First-principles data

Within rigid-ion Morse (force field), SnO2 (space group Fd-3m) is found to have a volume of 29 Å³/atom. In the lab, SnO2 (P42/mnm) shows a volume of 11.91 Å³/atom (diffraction).
Si-III was studied in r2SCAN, where its bulk modulus equals 93 GPa. In experiments on it, the bulk modulus is 117 GPa (Si-III (bc8), pressure derivative fixed at 5, compression).
Within PBE, rhombohedral Ca$_2$Si$_3$C (space group R32) is found to have a density of states within about 0.4 eV of the Fermi level of 0.290 states/eV per atom.
Within revPBE, cubic Fe$_3$AlH (space group Pm$\bar{3}$m) (spin-paired calculation) is found to have a density of states within about 0.4 eV of the Fermi level of 1.672 states/eV per atom.
KLaTa2O6 (space group P4/mmm) was studied in MACE-MPA-0 (machine-learned potential), where its volume equals 13 Å³/atom.
Within vdW-DF2, monoclinic HfZrO$_4$ (space group Pc) (+0.5% (010) biaxial strain) is found to have a calculated smallest direct gap of 3.755 eV.
rhombohedral ZrSiC$_2$ (space group R3m) was studied in PBE, where its volume equals 13 Å³/atom.
Within PBEsol, willemite-II Si3N4 (space group I-43d) (+2% biaxial strain in the (001) plane) is found to have a density of 3.402 g/cm³, a mean distance to the nearest neighbour of 1.756 Å, a shortest distance from Si to its first shell of neighbours of 1.756 Å, a longest distance from Si to its first shell of neighbours of 1.762 Å and a strain normal to the (001) plane of -2.125 %. As measured, unstrained Si3N4 (phase not stated) has a density of 3.2 g/cm³.
Within PBEsol, HfZrS4 (space group R-3m) is found to have a density of 6.027 g/cm³, a mean distance to the nearest neighbour of 2.529 Å, a lattice constant a of 4.685 Å, a lattice constant c of 17.30 Å and a mean distance from the S site to its 4 nearest neighbours of 2.678 Å.
Within MACE-MPA-0 (machine-learned potential), rhombohedral Mg$_2$GaIn$_3$O$_8$ (space group R$\bar{3}$m) is found to have a bulk modulus of 131 GPa.
Within PBE+D3(BJ), monoclinic CuScBr$_4$ (space group C2/m) is found to have a formation energy of -1.4 eV/atom.
Within PBEsol, rhombohedral InGa$_2$AlSe$_6$ (space group R3) (-2% [0001] uniaxial strain) (remark: doubtful: the k-mesh, or the interpolation on it, may be too coarse) is found to have a density of states within about 0.2 eV of the Fermi level of 0.012 states/eV per atom.
rhombohedral CdInAlO$_4$ (space group R3m) (+1.6% equibiaxial strain in (11$\bar{2}$0), other strain components zero) was studied in revPBE+D3 (remark: doubtful), where its hole mass (harmonic mean over directions) equals 2.889 m_e.
Within Stillinger-Weber (force field), trigonal CdHgSSe (space group P3m1) (+2% (0001) biaxial strain) is found to have a lowest optical phonon at the zone centre (negative if imaginary) of 67.39 cm⁻¹.
Within SevenNet-l3i5 (machine-learned potential), orthorhombic NiGe (space group Pnma) is found to have a volume of 14 Å³/atom. As measured, it has a volume of 13.40 Å³/atom (diffraction).
An atomically thin sheet of Sb$_2$Te$_3$ (-2% in-plane biaxial strain) was studied in PBE, where its mean distance to the nearest neighbour equals 3.033 Å, its height between the outermost atoms equals 7.555 Å, its shortest distance from Sb to its first shell of neighbours equals 2.997 Å and its longest distance from Sb to its first shell of neighbours equals 3.177 Å.
orthorhombic Mg$_3$HgSTe$_3$ (space group Pmm2) (uniaxially strained by +1% along [100], zero transverse strain) was studied in PBE, where its hole mass (harmonic mean over directions) equals 0.336 m_e.
Within SCAN, wurtzite InN (space group P63mc) is found to have a volume of 15 Å³/atom. As measured, InN (P63mc) has a volume of 15.39 Å³/atom (diffraction).
Within PBE+D3(BJ), monoclinic In$_3$GaSe$_4$ (space group Cm) is found to have a bulk modulus of 28 GPa.
Within PBE+D3, tetragonal Ba$_3$Mg$_2$Bi$_3$ (space group P$\bar{4}$m2) (under 1.5 GPa pressure) is found to have a calculated band gap of 0.0 eV.
Within PBE, monoclinic HfTiO$_4$ (space group C2/m) (remark: without LO-TO splitting) is found to have a highest zone-center phonon of 760 cm-1.
Within PBE, Cs2TiCl6 (space group Fm-3m) (at 3 GPa) (remark: without LO-TO splitting) is found to have a highest zone-center phonon of 327 cm-1.
Within SCAN, Co2AgCu (space group P-6m2) is found to have a density of states within about 0.2 eV of the Fermi level of 0.495 states/eV per atom, a mean Fermi velocity of 5.378 10⁵ m/s, a spin polarisation near the Fermi level of -43.10 % and a largest spin moment on one atom of 1.964 μB.
Within r2SCAN, an atomically thin sheet of SnSb$_2$Te$_4$ is found to have a calculated band gap of 0.8 eV.